First-principles data

## FeTe5 in C2/m
PBEsol results
total magnetic moment per atom: 0.15 μ_B/atom

## Nb2Pd in #69, (100) biaxial strain, ε∥ = +1%, ε⊥ = 0
HSE06 results
remark: doubtful: differences from other cells or methods may come from unequal k-meshes, smearings or other settings; without LO-TO splitting
top zone-centre optical mode: 224 cm⁻¹

## TeO3 in #167, -1.2% equibiaxial strain in (0001)
LAK results
mean atomic volume: 11.5 A^3/atom
expt.: unstrained TeO3 (R-3c): volume 11.27 Å³/atom (diffraction)

## CaPtCN in P4/nmm
vdW-DF3-opt2 results
electronic density of states near the Fermi level (within about 0.2 eV): 0.211 states/eV per atom

## CdP4 in P21/c
LDA results
mean atomic volume: 19.5 A^3/atom
expt.: volume 20.67 Å³/atom (diffraction)

## Hg4S2SeTe in C2/m
r²SCAN results
⟨d⟩ from the Hg site to its 6 NNs: 2.869 Å

## Rb2SCl4IBr in #107
evGW@r²SCAN results
calculated VBM–CBM gap: 3.56 eV

## TiZrNi in #107
r²SCAN results
mean atomic volume: 16.5 A^3/atom

## YBaCuFeO5 in #99
r²SCAN results
remark: not the ground state
cell parameter a: 3.866 Å
cell parameter along the c axis: 7.749 Å
mass density: 6.104 g/cm3
average nearest-neighbor distance: 2.069 Å
minimum first-shell distance around O: 1.833 Å
longest O bond length in the first coordination shell: 1.996 Å
expt.: a = 3.867, c = 7.656 Å

## Ga3AlBP5 in #160
r²SCAN results
conduction-band effective mass: 0.22 m_0

## In4N3As in #156, -1.2% [0001] uniaxial strain
PBEsol results
remark: doubtful: the k-mesh, or the interpolation on it, may be too coarse; without LO-TO splitting
top zone-centre optical mode: 535 cm⁻¹

## epsilon-Ag3Sn, +1.5% [010] uniaxial strain
HSE06 results
remark: without LO-TO splitting
top zone-centre optical mode: 155 cm⁻¹

## Cs2Pd2PtSe4 in #69, -0.75% equibiaxial strain in (010)
r²SCAN+D3(BJ) results
mean atomic volume: 28.1 A^3/atom

## Zr2MoAu in #123
MS-PBEl results
mean atomic volume: 19.1 A^3/atom

## K2SeO4 in I4/mmm
MACE-MPA-0 (machine-learned potential) results
formation energy: -1.17 eV per atom
expt.: K2SeO4 (orthorhombic, Pnma): formation enthalpy -1120 kJ/mol

## ReIr5 in #65
OFR2 results
formation energy: -0.10 eV per atom

## YLuNb2O8 in #8
PBEsol results
static k value: 57.1

## BaCuSn in #187
WC results
lowest zone-center optical phonon frequency (negative if imaginary): 76.82 cm⁻¹

## Au2In2CuSb in #160
HSE03 results
electronic density of states near the Fermi level (within about 0.2 eV): 0.323 states/eV per atom

## Na2CdSnSe4 in #82
LDA results
calculated VBM–CBM gap: 1.18 eV

## Hf2V2CN3 in #65
HSE06 results
mean atomic volume: 10.5 A^3/atom

## ordered PbSe0.8Te0.2 in #12
PBEsol results
Debye temperature derived from elastic moduli: 200.2 K

## ordered Mg0.75Zn0.25O in #121
WC results
calculated smallest direct gap: 2.727 eV

## Zr3PtSe8 in #164
HSE06+D3(BJ) results
mean atomic volume: 22.7 A^3/atom

## tetragonal Nb4N3
PET-OMat-S (machine-learned potential) results
mean atomic volume: 12.2 A^3/atom

## In3B2As4Sb in #160
PBEsol+D3(BJ)-ATM results
formation energy: 0.32 eV per atom

## Hf3NbC2N2 in #187
r²SCAN results
formation energy: -1.23 eV per atom

## CaZnPN in #129
HSE03 results
remark: without LO-TO splitting
top zone-centre optical mode: 928 cm⁻¹

## CdB2GeO6 in #148
PBEsol results
lowest zone-center optical phonon frequency (negative if imaginary): 140.9 cm⁻¹
ε∞ (isotropic average): 3.697
average κL at 300 K: 10.06 W m⁻¹ K⁻¹
κph(300 K) perpendicular to the c axis: 11.54 W m⁻¹ K⁻¹
lattice contribution to the c-axis thermal conductivity at 300 K: 7.107 W m⁻¹ K⁻¹
average κL at 300 K (isotopically pure): 10.34 W m⁻¹ K⁻¹

## NbNi2 in #71, in the NbPt2 lattice
PBEsol results
electronic density of states near the Fermi level (within about 0.2 eV): 0.944 states/eV per atom
Fermi-surface average of vF: 3.541 10⁵ m/s

## RuPt in #123, +1.8% shear, axes [100] and [001]
optB88-vdW results
lowest zone-center optical phonon frequency (negative if imaginary): 146.8 cm⁻¹

## SrSn3S4 in #166
r²SCAN results
formation energy: -0.90 eV per atom